Calculated properties

## BaSiB2O6 in P32
r2SCAN results
calculated band gap Eg: 6.69 eV

## hexagonal RbAu2Sb in P6222, hexagonal
HSE06 results
calculated band gap Eg: 1.75 eV

## orthorhombic lead hafnium oxide in Imma, orthorhombic
HSE06 results
calculated band gap Eg: 3.19 eV
experiment: PbHfO3 (perovskite, Pbam): band gap = 3.4 eV (optical measurement)

## tetragonal CaMgTe2 in P-421m, tetragonal
HSE06 results
calculated band gap Eg: 2.06 eV